First-principles data

* hexagonal La(OH)₃: r2SCAN volume 10.2 Å³ per atom
* Ta2RuPd (P4/mmm): r2SCAN volume 16.0 Å³ per atom
* Y₂PS (#166): r2SCAN volume 22.1 Å³ per atom
* Na₃ScAl₂Se₆ (#12): r2SCAN volume 21.7 Å³ per atom
* La₅MgCu₄ (#123): r2SCAN volume 25.7 Å³ per atom
* Cs3LiHg2F9 (P-3m1): r2SCAN volume 17.3 Å³ per atom
* MnPt₇Sb₂ (#139): r2SCAN volume 17.6 Å³ per atom
* HfPd₄Au₄ (#139): r2SCAN volume 16.5 Å³ per atom
* AgMgZnF₆ (#15): r2SCAN volume 12.5 Å³ per atom
* AuHf4N2S (P-6m2): r2SCAN volume 15.1 Å³ per atom
* CaYAuSi3 (Fmmm): r2SCAN volume 20.5 Å³ per atom
* CaRh₂GeSi (#129): r2SCAN volume 17.1 Å³ per atom
* Rb2NpRu3O12 (P2): r2SCAN volume 15.2 Å³ per atom
* Ti₅VN₆ (#12): r2SCAN volume 9.4 Å³ per atom
* Sc3RhGa2AlSn2 (Amm2): r2SCAN volume 19.4 Å³ per atom
* HgO (#139): r2SCAN volume 14.3 Å³ per atom; vs measured: HgO (Imm2): volume 16.13 Å³/atom (diffraction)
* Sc3Fe (Immm): r2SCAN volume 20.5 Å³ per atom
* Cs4KCuSb2 (R-3m): r²SCAN+rVV10 volume 42.3 Å³ per atom
* K₂Pu₃O₈(SeO₃)₂ (#2): r2SCAN volume 16.8 Å³ per atom
* KAgHfS3 (P21/m): r2SCAN volume 23.5 Å³ per atom
* Cd₂P₃I (#15): r2SCAN volume 24.2 Å³ per atom; vs measured: Cd2P3I (Cc): volume 23.74 Å³/atom (diffraction)
* TaCrB₂ (#38): r2SCAN volume 9.8 Å³ per atom
* SnTe2S6 (C2/m): r²SCAN+rVV10 volume 24.4 Å³ per atom
* Sr₂Ir₄AlGe₃ (#115): r2SCAN volume 18.7 Å³ per atom